DFT results

compound	symmetry	system	method	remark	result	lab value
Au8In2PbSb4Sn	Cmmm, no. 65	sheared by +3% between the [100] and [010] axes	HSE	-	theoretical electronic band gap 0.0 eV	-
Ag3F7Ge	R3m, no. 160	-1.5% axial strain in the [11-20] direction	GW (G0W0@HSE06)	-	theoretical smallest direct gap 4.057 eV	-
Mg4LaAl3	P4/mmm	-	vdW-DF-C09	-	near-Fermi-level density of states (DOS, window half-width ≈ 0.2 eV) 0.387 states/eV per atom	-
As3BiPu4	Pm-3m, no. 221	-	rVV10	-	magnetic moment per atom 2.5 μB per atom	-
C2H5N3O3	Cc, no. 9	at p = 2 GPa	HISS	doubtful	hole effective mass (harmonic mean over directions) 3.338 m₀	-
Br3Cl4Cs4ISn2	Amm2, no. 38	-	DD-RSH-CAM	doubtful	RI at 193 nm 1.858; extinction coefficient κ (λ = 193 nm) 0.676	-
CuGeS3	P21/m, no. 11	-	r²SCAN	-	near-Fermi-level density of states (DOS, window half-width ≈ 0.2 eV) 0.276 states/eV per atom	-
As2Ni9Zn	P4/mmm, no. 123	-	SevenNet-0 (machine-learned potential)	without LO-TO splitting	highest-frequency Γ mode without LO–TO splitting 231 cm-1	-
Hg2Mg3SSe4	R3m, no. 160	-	MS0	-	theoretical smallest direct gap 0.417 eV	-
Heusler Fe2GaTi	-	-	GGA-PBEsol	-	magnetic moment per atom 0.2 μB per atom	-
MgCdSnPbS4	I-4	-	r²SCAN	-	electron effective mass 0.52 m₀	-
C14H8N2	P21, no. 4	at p = 3 GPa	HSE06+D3(BJ)	doubtful: the cell isn't fully relaxed	V/N 9 Å3/atom	C14H8N2 (P21) at ambient pressure: volume = 10.79 Å³/atom (173 K, diffraction)